BaIn2O4 (space group R-3m)
functional: HSE06+D3
volume: 17.0 Å³ per atom
measured: BaIn2O4 (P21/c): volume 14.68 Å³/atom (diffraction)

Co6RhRu (space group Pmm2, No. 25), (001) plane strained biaxially by +2%
functional: PET-OMat-S (machine-learned potential)
volume: 12.1 Å³ per atom